1. barium manganese antimonide (BaMnSb2) (space group I4/mmm), (100) biaxial strain, ε = -1.2%: PBEsol maximum local spin moment 3.594 μB, strain energy 2.017 meV/atom, average of the two in-plane principal stresses (tension taken as positive) -0.930 GPa [measured: BaMnSb2 (I4/mmm): ordered moment 3.95 μB (for Mn, at 4 K, by neutron diffraction, on a single crystal)]
2. NiSiF6 (space group P4/mmm): LDA+U maximum local spin moment 1.805 μB
3. FeZnTe2 (space group P-4m2): LDA maximum local spin moment 2.922 μB
4. barium iron vanadium oxide (BaFeV3O10) (space group P-1): PBE+U maximum local spin moment 4.190 μB
5. manganese cobalt arsenide (MnCoAs) (space group P4/nmm): PBEsol maximum local spin moment 2.924 μB
6. Cd4Mn2Se3Te3 (space group Pm), (001) biaxial strain, ε = -3.6%: r2SCAN maximum local spin moment 4.326 μB
7. alpha-FeSO4 (space group Cmcm), +1.2% uniaxial strain along [100]: PBE+U maximum local spin moment 3.617 μB [measured: unstrained FeSO4 (orthorhombic, Cmcm): ordered moment 4.1 μB (for Fe, 4.2 K)]
8. Mn-Fe-Au-Al compound MnFeAuAl (space group F-43m), constrained to the MnFeNiAl lattice: HSE06 maximum local spin moment 3.489 μB
9. Li2AgVO4 (space group Pmn21): PBE+U maximum local spin moment 0.000 μB
10. EuSrAsI (space group R3m), +6.75% shear strain between [1-100] and [0001]: PBEsol maximum local spin moment 6.600 μB, strain energy 12.30 meV/atom, τ_shear 1.858 GPa
11. Ni-In-Pb compound Ni6InPb (space group Pmm2): PBE maximum local spin moment 0.000 μB
12. NiClI, nanosheet, -1.2% in-plane biaxial strain: PBEsol (remark: doubtful) maximum local spin moment 1.276 μB, strain energy 2.801 meV/atom